Computed values

crystal, symmetry, system, functional, remark, result, experiment
Sb4Si3O12, I-43d, -, r2SCAN+rVV10, -, formation energy -2.21 eV/atom, -
orthorhombic DyGaGe2Ru2Tm2, Cmcm, -, r²SCAN, -, density 9.67 g/cm³; energy above competing phases 54 meV/atom; states at Fermi level 0.50 per eV per atom, -
tetragonal AlGaMo, I41/amd, (001) surface plane, r²SCAN, "on (001), next to Mo", barrier to splitting adsorbed H2 in r2SCAN 0.08 eV; energy of H2's fragments side by side in r2SCAN -0.65 eV; transition-state energy for splitting H2 in r2SCAN -0.59 eV, -
cubic CGa2NiW3, Fd-3m, -, PBEsol, -, calculated band gap 0.00 eV, -
cubic Cd4Ir, Im-3m, (110) surface plane, r²SCAN, "on (110), O nearest to Cd, H to Ir", barrier to splitting gaseous H2O in r2SCAN 0.32 eV; barrier to splitting adsorbed H2O in r2SCAN 0.63 eV; transition-state energy for splitting H2O in r2SCAN 0.32 eV, -
cubic HfOs2Sc, Fm-3m, -, r²SCAN, -, magnetic moment 0.00 μB/atom, -
cubic BiO6Sc3, Ia-3, -, HSE06, -, volume 13.1 Å³/atom, -
cubic Ru2ScV, Fm-3m, (110) surface plane, r²SCAN, -, surface energy 2.41 J/m2, -
tetragonal FI2La, I4/m, -, r2SCAN+rVV10, -, shear modulus 7 GPa; Young's modulus 19 GPa, -
hexagonal B2CsInN2, P63/mmc, -, r²SCAN, -, formation energy -0.97 eV/atom, -
NiTaWO6, P42nm, -, r²SCAN, -, density 8.72 g/cm³; energy above competing phases 67 meV/atom; cohesive energy 6.50 eV/atom, -
hexagonal Sn3Zr5, P63/mcm, -, r²SCAN, -, formation energy -0.63 eV/atom, formation enthalpy = -570 kJ/mol